{"formula": "trigonal platinum sulfide PtS2", "sg": "P-3m1", "case": "sheet, number of layers: 1", "xc": "HSE06 hybrid DFT", "computed band gap [eV]": 2.73, "experiment": "PtS2 (1T layered, P-3m1): band gap 1.03 eV (few layers, film, 3.8 nm, 77 K, STS)"}
{"formula": "monoclinic ordered Sn0.5Ge0.25Si0.25O2", "sg": "P2/m", "xc": "GGA-PBEsol", "mean distance from Ge to its 6 nearest neighbours [Å]": 1.917, "mean distance from Sn to its 6 nearest neighbours [Å]": 2.040}
{"formula": "monoclinic SnGe2N4", "sg": "P21/m", "xc": "GGA-PBE", "remark": "doubtful", "hole mass (harmonic mean over directions) [m_e]": 5.781}
{"formula": "Al2GaP2As", "sg": "P3m1", "case": "(11-20) surface, 5.9 Å film", "xc": "SCAN", "ionization energy [eV]": 5.67}